Calculated properties

We ran GGA-PBEsol on Ti6O (space group P-31m, No. 162) and found that its V/N is 14.8 Å³ per atom. As measured, it has a volume of 15.43 Å³/atom (diffraction).